Computed values

| formula | symmetry | theory | remark | result | experimental value |
|---|---|---|---|---|---|
| NaLiBe2As2 | P-3m1 | DFT-PBEsol | without LO-TO splitting | highest zone-center phonon frequency 599 cm⁻¹ | - |
| stannite copper cadmium germanium selenide | - | PET-OMAD-S (machine-learned potential) | without LO-TO splitting | highest zone-center phonon frequency 258 cm⁻¹ | Cu2CdGeSe4 (Pmn21): highest zone-centre phonon = 277 cm⁻¹ (powder, 295 K, micro-Raman) |
| tetragonal Pd2 Ru1 Sc3 | P4/mmm, no. 123 | DFT-PBEsol | - | volume 16.9 Å³ per atom | - |
| Cd6ZnSe7 | R3m | mBJ | - | theoretical band gap 1.93 eV | - |
| triclinic O11 Sc2 Si3 Sn1 | P1, no. 1 | MS1 | - | mean electron effective mass 0.82 electron masses | - |
| tetragonal Al2 Hg1 Te4 | P-42m, no. 111 | GW (G₀W₀@HSE06) | - | theoretical band gap 1.81 eV | - |
| monoclinic O4 Sb1 Sc1 | P2/c, no. 13 | DFT-PBEsol | - | static dielectric constant 15.8 | - |
| hexagonal As1 Au1 Ba1 | P6₃/mmc, no. 194 | AM05 | - | volume 26.7 Å³ per atom | - |